DFT results

Task: estimate the r²SCAN+rVV10 result for the (0001) surface of Pb2TeI2 [R-3m].
Answer: E_vac − E_VBM 6.13 eV

Q: What does r²SCAN+rVV10 give for Li10RhIrPd8In12 [F-43m]?
A: The net magnetic moment μ is 0.00 μB per atom.

Q: What does DFT-r2SCAN give for W2OsN [P-6m2]?
A: The bulk modulus B is 393 GPa.

Q: What does DFT-r2SCAN give for Mg2PdCu [Fm-3m]?
A: The net magnetic moment μ is 0.00 μB per atom.

Q: What does HSE06, as a correction to r²SCAN give for the (11-20) Mg3WO6 surface [R3] (against: GaN) (remark: a learned potential puts a cut that couldn't be used 0.52 J/m² lower)?
A: The IP (HSE06) is 8.59 eV and the electron affinity (EA) from the HSE06 hybrid functional is 3.66 eV.

Task: estimate the DFT-r2SCAN result for B3AsO6 [Pa-3].
Answer: shear modulus of elasticity 5 GPa and Young's modulus (Y) 13 GPa

Q: What does r²SCAN+rVV10 give for the (0001) Tl2Te surface [P-3m1]?
A: The E_vac − E_VBM is 3.37 eV.

Task: estimate the DFT-r2SCAN result for Al3NbN4 [P6_3/mmc].
Answer: bulk modulus B 291 GPa

Task: estimate the r²SCAN+rVV10 result for NaZnAs [P4/nmm].
Answer: bulk modulus B 46 GPa

Q: What does DFT-HSE06 give for Li4Mg2HfZr3N8 [R-3m]?
A: The calculated band gap with SOC is 2.38 eV.

Task: estimate the DFT-r2SCAN result for Pt8AlSnGe6 [Pm].
Answer: mean atomic volume 16.7 Å^3/atom

Task: estimate the DFT-r2SCAN result for the (100) NbO2Cl surface [P4/n].
Answer: surface energy γ 0.23 J/m²

Task: estimate the r²SCAN+U result for Al3CrO6 [R3].
Answer: mean atomic volume 8.8 Å^3/atom

Task: estimate the DFT-r2SCAN result for CoNi2Ir5 [P-4m2].
Answer: net magnetic moment μ 0.00 μB per atom

Task: estimate the DFT-r2SCAN result for Ti8C2N3 [C2/m].
Answer: mean atomic volume 11.8 Å^3/atom

Task: estimate the DFT-r2SCAN result for NiPt3Si2 [P-4m2].
Answer: calculated bandgap energy 0.00 eV

Q: What does DFT-r2SCAN give for the (12-32) AcCu7In6O14 surface [R-3]?
A: The surface energy γ is 0.72 J/m².

Q: What does DFT-r2SCAN give for Fe2Ni3Al [Cmcm]?
A: The net magnetic moment μ is 1.19 μB per atom.

Task: estimate the r²SCANh result for NaBiTe2 [R-3m].
Answer: net magnetic moment μ 0.00 μB per atom

Q: What does DFT-r2SCAN give for the (010) Cs6Pb5InBr18 surface [P-1] (remark: perhaps lowered by a distortion)?
A: The surface energy γ is 0.15 J/m².

Task: estimate the the study of doping limits (r²SCAN, against HSE06's band edges) result for Cu2MgHfO4 [P2/m].
Answer: p-type Fermi level limit above Ev 0.11 eV and depth of the n-type pinning level below the bottom of the conduction band 2.14 eV

Task: estimate the DFT-PBEsol result for Fe7Ni8Ge8 [F-43m] (compare: mixture).
Answer: band gap calculated with the PBEsol functional 0.00 eV

Task: estimate the DFT-HSE06 result for Pr3Al3V2O12 [Ia-3d].
Answer: formation enthalpy -3.22 eV atom⁻¹

Task: estimate the DFT-r2SCAN result for La2Pd6Si [R-3m].
Answer: mean atomic volume 18.7 Å^3/atom

Q: What does DFT-r2SCAN give for the (20-21) Ti4AlO2 surface [P6_3/mmc]?
A: The surface energy γ is 1.89 J/m².

Task: estimate the r²SCAN+rVV10 result for K16Cd8Te15 [P1].
Answer: mean atomic volume 37.8 Å^3/atom

Q: What does HSE06+D3 give for CuBe2InTe4 [I-42m]?
A: The mean atomic volume is 25.0 Å^3/atom.

Q: What does r²SCAN+rVV10 give for NaLiMgSiTe4 [Pc]?
A: The crystallographic density Dx is 3.82 g/cm3, the ΔE vs. competing phases is 37 meV atom⁻¹ and the cohesion energy is 3.15 eV atom⁻¹.

Q: What does DFT-r2SCAN give for SmFe2Si2 [I4/mmm]?
A: The shear modulus of elasticity is 71 GPa and the Young's modulus (Y) is 180 GPa.

Q: What does PBEsol ΔSCF, scaled to measurement give for orthorhombic KGdF4?
A: The est. first 4f-to-5d transition energy of Ce(III) in absorption is 4.97 eV.

Task: estimate the DFT-r2SCAN result for Ta8C7 [P-3m1].
Answer: shear modulus of elasticity 207 GPa and Young's modulus (Y) 510 GPa

Q: What does G₀W₀@r²SCAN, with the vacuum from r²SCAN give for the (10-1) Al6CON4 surface [P2_1]?
A: The ionisation potential of the most stable crystal face from one-shot GW is 6.84 eV and the EA (G0W0, most stable surface) is 1.26 eV.